- SrAgI5Br (space group P1): DFT-PBEsol atomic volume 40 Å^3/atom
- wulfenite (PbMoO4) (space group I41/a), at 12 GPa: AM05 atomic volume 13 Å^3/atom [expt.: PbMoO4 (I41/a) at ambient pressure: volume 14.90 Å³/atom (diffraction)]
- Ti4NbCo5 (space group P4/mmm), at p = 4.5 GPa: r2SCAN+rVV10 atomic volume 13 Å^3/atom
- Al3InSe4 (space group Pm-3m), +1.6% [110] uniaxial strain: DFT-r2SCAN atomic volume 22 Å^3/atom
- In3GaSbAs3 (space group Amm2), ε_biax = +2.4% in the (100) plane: SevenNet-0 (machine-learned potential) atomic volume 31 Å^3/atom
- N (space group C2/c), at p = 2 GPa: PBEsol+D3(BJ) atomic volume 16 Å^3/atom
- cubic CdS (space group F-43m), +1% [110] uniaxial strain: DFT-r2SCAN atomic volume 26 Å^3/atom [expt.: unstrained CdS (F-43m): volume 24.81 Å³/atom (diffraction)]
- Mo2C (space group R-3m): r2SCAN+rVV10 atomic volume 12 Å^3/atom
- BiTeBr (space group P2_1/m): DFT (LDA) atomic volume 34 Å^3/atom
- RbPbIrH6 (space group P3m1): DFT-PBEsol atomic volume 14 Å^3/atom
- GaAl4As5 (space group I-4m2): DFT-PBEsol atomic volume 23 Å^3/atom
- Bi2GeO5 (space group Cmc21), +1% biaxial strain in the (001) plane: r2SCAN+rVV10 atomic volume 15 Å^3/atom [expt.: unstrained Bi2GeO5 (Cmc21): volume 14.46 Å³/atom (diffraction)]
- orthorhombic ZnSiN2 (space group Pna2_1): PET-OMAD-S (machine-learned potential) atomic volume 10 Å^3/atom
- InGa3Bi4S4 (space group P1): BEEF-vdW atomic volume 31 Å^3/atom
- Sc2AuAg (space group P4/mmm): MACE-MPA-0 (machine-learned potential) atomic volume 20 Å^3/atom
- Sc3Se2S (space group Cmcm): DFT-r2SCAN atomic volume 20 Å^3/atom